{"compound": "LiGaGeSe4", "space_group": "I-4", "method": "r2SCAN+rVV10", "density [g/cm³]": 4.59, "cohesive energy [eV/atom]": 3.48}
{"compound": "Na2Ti2As2H", "space_group": "I4/mmm, No. 139", "method": "isotropic Eliashberg theory in PBEsol", "superconducting temperature by isotropic Eliashberg theory [K]": 0.0}
{"compound": "KSn3SbTe5", "space_group": "R3m", "method": "r2SCAN", "electronic permittivity": 25.55}
{"compound": "W2ReSi2", "space_group": "P4/mbm, No. 127", "method": "r2SCAN", "magnetic moment [μB per atom]": 0.0}
{"compound": "ThPtGe", "space_group": "F-43m", "system": "temperature: 300", "method": "r2SCAN", "lattice thermal conductivity in its best direction at 300 K by the Boltzmann equation in r2SCAN [W/(m K)]": 1.46, "mean lattice thermal conductivity with one isotope of each element at 300 K by the Boltzmann equation in r2SCAN [W/(m K)]": 1.47, "share of the heat-carrying phonons' scattering that is by four-phonon collisions at 300 K by the Boltzmann equation in r2SCAN [%]": 38, "free path beyond which half of the heat is carried at 300 K by the Boltzmann equation in r2SCAN [nm]": 18.3}
{"compound": "LuAlF6", "space_group": "Fm-3m, No. 225", "method": "PBE0", "theoretical band gap [eV]": 10.2}
{"compound": "InGaO3", "space_group": "Ibca, No. 73", "method": "r2SCAN", "formation energy [eV per atom]": -1.9}
{"compound": "NaGaI3Br", "space_group": "P2_1/c, No. 14", "method": "r2SCAN+rVV10", "volume [Å³ per atom]": 37}
{"compound": "strontium digallide", "space_group": "P6/mmm, No. 191", "method": "r2SCAN", "phonon-limited resistivity at 300 K [μΩ cm]": 28}
{"compound": "Sn2TeCl2", "space_group": "R-3m, No. 166", "method": "DD-r2SCANH with spin-orbit coupling", "theoretical band gap [eV]": 1.9}
{"compound": "RbAgCl2", "space_group": "Cmcm", "method": "HSE06", "theoretical least direct gap [eV]": 3.75, "density [g/cm³]": 3.54, "energy above competing phases [meV/atom]": -5}
{"compound": "LiTlSb2", "space_group": "Pmmm", "method": "r2SCAN+rVV10", "magnetic moment [μB per atom]": 0.0}
{"compound": "thallium molybdate", "space_group": "P-1, No. 2", "method": "HSE06", "theoretical least direct gap [eV]": 4.29, "theoretical band gap with spin-orbit coupling [eV]": 3.98}
{"compound": "BaH2S2", "space_group": "R-3m, No. 166", "method": "r2SCAN+rVV10", "density [g/cm³]": 3.15, "cohesive energy [eV/atom]": 3.66}
{"compound": "molybdenum trioxide", "space_group": "C222_1, No. 20", "method": "r2SCAN+D4", "electron effective mass [electron masses]": 0.31}
{"compound": "PbThI6", "space_group": "P312, No. 149", "method": "HSE06 with spin-orbit coupling", "Rashba coefficient of the valence edge in HSE06 [eV Å]": 0.64, "overall share of the conduction edge's spins on one axis in HSE06 [%]": 69, "excess of the least direct gap over the band gap with spin-orbit coupling in HSE06 [eV]": 0.03, "overall share of the valence edge's spins on one axis in HSE06 [%]": 50, "valley splitting of the valence edge in HSE06 [meV]": 0.000}
{"compound": "LaOBr", "space_group": "P4/nmm", "method": "optB86b-vdW", "formation energy [eV per atom]": -3.1}
{"compound": "LuHf2Nb3In2", "space_group": "P4/mmm, No. 123", "method": "r2SCAN+rVV10", "density [g/cm³]": 10.40, "energy above competing phases [meV/atom]": 18, "cohesive energy [eV/atom]": 5.65, "states at Fermi level [per eV per atom]": 0.83}
{"compound": "half-Heusler LiMgBi", "experiment": "band gap = 0.4 eV (antifluorite type)", "method": "HSE06", "theoretical band gap [eV]": 1.1}
{"compound": "Zn4B6O13", "space_group": "I-43m, No. 217", "experiment": "volume = 9.08 Å³/atom (260 K, diffraction)", "method": "r2SCAN+rVV10", "volume [Å³ per atom]": 9}
{"compound": "Pb2SiSe4", "space_group": "Pnma, No. 62", "method": "r2SCAN, of the electrons alone, at long wavelengths", "birefringence": 0.214, "refractive index": 3.046}
{"compound": "Mg2PdB2", "space_group": "P6_3/mmc, No. 194", "method": "r2SCAN", "theoretical band gap [eV]": 0.0}
{"compound": "KCu4P2", "space_group": "P6_3/mmc, No. 194", "method": "r2SCAN+rVV10", "volume [Å³ per atom]": 16}
{"compound": "Ti2CN", "space_group": "R-3m, No. 166", "method": "phonons alone in PBEsol, at 300 K", "mean free path of electrons at 300 K [nm]": 7.6}